HfPtS2 in R-3m, No. 166 by hybrid DFT (HSE06) → calculated band gap 0.00 eV
TaW5Nb2 in I4/mmm, No. 139, lattice fixed to that of TaW5Mo2 by DFT (r2SCAN) → phonon-limited resistivity at 300 K 3.6 μΩ cm
corundum-type In2O3 in R-3c, No. 167 by DFT (PBEsol) → volume 12.8 Å³ per atom; vs lab value: volume 12.61 Å³/atom (diffraction)
InGaP2 in P3m1, No. 156, pressure: 1.5 GPa by LDA (VWN) → calculated smallest direct gap 0.536 eV; vs lab value: Ga0.5In0.5P (alloy, F-43m) at ambient pressure: band gap 1.9 eV (298 K, direct, random alloy (disordered Ga/In))
YHfRuAg in P4mm, No. 99 by PET-MAD-S 1.6 (machine-learned potential) → lowest optical phonon at the zone centre (negative if imaginary) 84.41 cm⁻¹
Cu2InGaTe4 in I-42m, No. 121 by DFT (LDA) → formation energy -0.13 eV per atom
CuTe in P42/mnm, No. 136 by SevenNet-0 (machine-learned potential) (remark: without LO-TO splitting) → highest zone-center phonon 194 cm⁻¹
Pd2AgSn2 in P-3m1, No. 164 by r2SCAN+D3(BJ) → formation energy -0.37 eV per atom
V4Fe5CoAl2 in I4/mmm by DFT (PBEsol) → density 7.246 g/cm³, mean distance to the nearest neighbour 2.425 Å, lattice constant a 4.009 Å, lattice constant c 17.00 Å, mean distance from Fe to its 14 nearest neighbours 2.618 Å, mean distance from Co to its 14 nearest neighbours 2.615 Å
SrCaWMoO8 in I-4 by PET-OMat-S (machine-learned potential) (remark: without LO-TO splitting) → highest zone-center phonon 857 cm⁻¹
Sc2C in P-3m1, No. 164 by WC → volume 17.6 Å³ per atom
NbO in R-3m, No. 166 by TM → volume 10.9 Å³ per atom; vs lab value: NbO (Pm-3m): volume 12.44 Å³/atom (diffraction)
MoVC2 in P63/mmc by hybrid DFT (HSE06) → calculated band gap 0.00 eV
KNa2VO4 in I-42m, at 7.5 GPa by LDA+U → calculated smallest direct gap 4.017 eV
ZnSi3 in P-6m2, No. 187 by BEEF-vdW → volume 14.8 Å³ per atom
Y3AsBi2 in P-3m1, No. 164, lattice fixed to that of Y3PBi2 by DFT (r2SCAN) → lowest optical phonon at the zone centre (negative if imaginary) 74.12 cm⁻¹
Ca3HgZn2Te6 in P3m1 by PET-OMat-S+D3(BJ) (machine-learned potential) (remark: without LO-TO splitting) → highest zone-center phonon 240 cm⁻¹
Ta2AgPdAl2 in C2/m, No. 12 by DFT (r2SCAN) → density of states within about 0.2 eV of the Fermi level 0.618 states/eV per atom
IrRhPt4Al4 in C2/m, No. 12 by DFT (PBEsol) → longitudinal speed of sound in a polycrystal 4.829 km/s, transverse speed of sound in a polycrystal 2.506 km/s, elastic Debye temperature 338.9 K
WPtAg in P4/nmm, No. 129, -1.2% equibiaxial strain in (001) by DFT (PBEsol) → lowest optical phonon at the zone centre (negative if imaginary) 47.49 cm⁻¹
LiNaGa2S4 in I-4, No. 82 by DFT (PBEsol) → formation energy -0.99 eV per atom
Rh2O3(II)-type Ga2O3 by DFT (r2SCAN) → lattice constant a 7.350 Å, lattice constant b 4.996 Å, lattice constant c 5.110 Å, density 6.634 g/cm³, mean distance to the nearest neighbour 1.935 Å, mean distance from Ga to its 6 nearest neighbours 2.007 Å; vs lab value: Ga2O3 (α, R-3c): density 6480 kg/m³
K2AcSbS4 in P2/m, No. 10 by PET-OMat-S (machine-learned potential) (remark: without LO-TO splitting) → highest zone-center phonon 253 cm⁻¹
Ti4Nb4Se3S in I4mm, No. 107 by rVV10 → bulk modulus 68 GPa
Mo2S2SeTe in Cm, No. 8, -1% equibiaxial strain in (100) by r2SCAN+D3(BJ) → lowest optical phonon at the zone centre (negative if imaginary) 112.6 cm⁻¹
AlVO4 in F-43m, No. 216 by HISS → calculated band gap 5.80 eV
Be4TeS3 in Pm by HSE06+D3 → calculated band gap 2.47 eV
MnGe in P6/mmm, No. 191 by PBEsol+DMFT → largest lasting moment of a d shell in the paramagnet 1.813 μB, largest instantaneous moment of a d shell 2.543 μB
ScPdPtZn in F-43m, No. 216 by DFT (PBEsol) → formation energy -0.88 eV per atom
LiVO3 in Cm by HSE06+BSE → binding energy of the lowest direct exciton 2.636 eV, energy of the lowest bright exciton 2.844 eV
ZrPt2Ag in P4/mmm, No. 123 by PET-OMat-S (machine-learned potential) → shear modulus (Hill average) 53.03 GPa, Young's modulus (Hill average) 143.5 GPa, elastic constant C11 204.0 GPa, elastic constant C12 171.8 GPa, elastic constant C13 103.7 GPa, elastic constant C33 302.2 GPa
CaMgSi2N4 in I-4, No. 82 by DFT (PBEsol) → volume 11.2 Å³ per atom